First-principles data

| Formula | Symmetry | Case | Method | Remark | Result | experiment |
|---|---|---|---|---|---|---|
| Cs2Pb2Br3Cl3 | Fmmm | - | HSE06@PBE | - | theoretical band gap 2.26 eV | CsPbBr1.5Cl1.5 (alloy, Pnma): band gap 2.72 eV |
| GeSn5N8 | Pm | - | GGA-PBE | - | density ρ 5.685 g/cc; mean NN distance 1.998 Å; cell parameter a 8.703 Å; b-axis lattice constant 3.409 Å; cell length c 8.803 Å; β angle of the conventional unit cell 119.5 degrees | - |
| SrCuZnGe2 | I-4m2 | - | GGA-PBEsol | - | mean atomic volume 18.6 Å3/atom | - |
| Sc3AlN4 | I4/mmm | - | r2SCAN meta-GGA | - | cell parameter a 4.440 Å; cell length c 8.743 Å | - |
| 3R-MoSSe | R3m | sheet, 2 layers | PET-OMAD-S+D3(BJ) (machine-learned potential) | - | cleaving energy 0.93 J/m² | - |
| tetragonal LiGdOS | P4/nmm | under -0.5% of biaxial strain in the (001) plane (on the ordered crystal's own axes) | GGA-PBE | - | largest on-site spin moment 6.770 μ_B | - |
| trigonal ordered TaWSe$_{3.5}$Te$_{0.5}$ | P3m1 | S$_\text{Se}$ defect (site 5 of 7), 1 in 21 | PET-OMAD-S (machine-learned potential) | doubtful: it includes the strain energy of another functional's geometry | ΔE$_{sub}$ -0.36 eV | - |
| tetragonal ordered K$_{0.8}$Na$_{0.2}$Cl | I4/m | neutral H$_\text{i}$ defect, 30-atom cell | GGA-PBEsol | - | net spin magnetic moment per cell 1 μ_B; largest on-site spin moment 0.226 μ_B | - |
| orthorhombic cobalt telluride (CoTe$_2$) | Pnnm | neutral V$_\text{Te}$ defect, 24-atom cell | r2SCAN meta-GGA | - | DOS near E$_F$ (about ±0.4 eV) 0.645 states/eV per atom | - |
| monoclinic InGa$_2$As$_2$Sb | Cm | neutral V$_\text{In}$ defect, under -1% of biaxial strain in the (001) plane (on the ordered crystal's own axes), 30-atom cell | r2SCAN+rVV10 | - | theoretical ε(lowest unoccupied) − ε(highest occupied) 0.000 eV | - |
| Sr2MgB2S6 | C2/m | neutral S vacancy (3-fold site), 33-atom cell, from the pure elements | GGA-PBEsol | - | energy of formation 3.46 eV | - |
| Al5InGa2N6As2 | Imm2 | - | r2SCAN+rVV10 | - | theoretical band gap 0.00 eV | - |
| ScAlIn2O6 | Cm | - | DFT-LDA | doubtful: the cell and its end members may not have kept one structure | ΔH$_{mix}$ relative to ScAl$_3$O$_6$ (Cm) and ScIn$_3$O$_6$ (Cm) 55.19 meV atom⁻¹ | - |
| RuCuAl | F-43m | (110) surface, 9.9 Å film | MS2 | doubtful: it includes the strain energy of another functional's geometry | surface formation energy 0.18 J/m² | - |
| rock-salt CaSe(110) surface | Fm-3m | 8.3 Å film | r2SCAN meta-GGA | - | EA 2.17 eV | CaSe (Fm-3m): electron affinity 2.32 eV (temperature dependence of conductivity and thermionic emission) |
| orthorhombic yttrium nickel germanide (Y$_2$Ni$_2$Ge) | Immm | - | PET-OMat-S (machine-learned potential) | - | mean atomic volume 18.4 Å3/atom | - |
| tetragonal BiSi$_2$TaO$_8$(100) surface | I-4m2 | 10.3 Å film | GGA-PBE | - | surface formation energy 0.40 J/m² | - |
| NiFe | R-3m | - | GGA-PBEsol | - | mean atomic volume 10.8 Å3/atom | NiFe (P4/mmm): volume 11.49 Å³/atom (diffraction) |
| MgO | Fm-3m | (001) surface, 8.4 Å film | PBE+D2 | - | EA 1.63 eV | MgO (Fm-3m): electron affinity 1 eV |
| Fe2CoPt | Cmcm | (001) surface, 4.1 Å film | r2SCAN meta-GGA | - | DOS near E$_F$ (about ±0.2 eV) 0.470 states/eV per atom; spin polarisation in the vicinity of the Fermi level -44.32 %; largest on-site spin moment 3.275 μ_B | - |
| Remeika phase Ca$_3$Rh$_4$Sn$_{13}$ | - | - | GGA-PBEsol | doubtful: it includes the strain energy of another functional's geometry | formation enthalpy -0.46 eV atom⁻¹ | - |
| CdZnTe2 | P3m1 | (11-20) surface, 4.4 Å film | r2SCAN meta-GGA | - | EA 2.98 eV | - |
| BaCd11 | I41/amd | In substituting for Cd (site 2 of 3), 1 in 22 | GGA-PBEsol | - | ΔE$_{sub}$ 0.22 eV | - |
| 1T-HfS$_2$ | P-3m1 | isolated sheet, 3 layers | DFT-LDA | - | EA 5.51 eV | - |
| monoclinic ordered In$_{0.75}$Ga$_{0.25}$N | Pm | neutral In$_\text{Ga}$ defect (site 2 of 2), 32-atom cell | GGA-PBE | - | average outward relaxation of the first-neighbor shell around the defect 0.153 Å; maximum host-atom displacement Δr$_{max}$ 0.156 Å | - |
| AlGaP2 | P-4m2 | neutral Al-on-Ga antisite (site 1 of 2), 24-atom cell, from the pure elements | GGA-PBE | - | energy of formation -0.40 eV | - |
| rhombohedral HgIn intermetallic | R-3m | (11-20) surface, 5.6 Å film | GGA-PBE | - | surface formation energy 0.30 J/m² | - |
| β-pyrochlore CsOs$_2$O$_6$ | - | neutral V$_\text{Os}$ defect, 36-atom cell, from the pure elements | GGA-PBEsol | - | energy of formation 4.20 eV | - |
| monoclinic GeSi$_2$N$_4$(010) surface | P2$_1$/m | 7.4 Å film | PBE+D3(BJ) | - | theoretical lowest direct band-gap energy E$_{dir}$ 1.094 eV | - |
| wurtzite AlN | - | - | HSE06@PBE | - | theoretical band gap 5.36 eV | band gap 6.0 eV (wurtzite, 300 K) |
| orthorhombic ordered Si$_{0.5}$Sn$_{0.5}$(010) surface | Imm2 | 11.1 Å film, hydrogen-capped | GGA-PBE | - | theoretical lowest direct band-gap energy E$_{dir}$ 0.734 eV | - |
| orthorhombic Co$_4$Ni$_3$Cu$_5$ intermetallic | Pmm2 | - | PET-OMat-S (machine-learned potential) | - | VRH shear modulus G 68.02 GPa; E$_{VRH}$ 180.9 GPa; isotropic Poisson ratio (VRH) 0.330; longitudinal wave velocity of the polycrystalline aggregate 5.451 km/s; aggregate shear-wave velocity V$_S$ 2.749 km/s; Debye temperature from elastic wave velocities 410.0 K | - |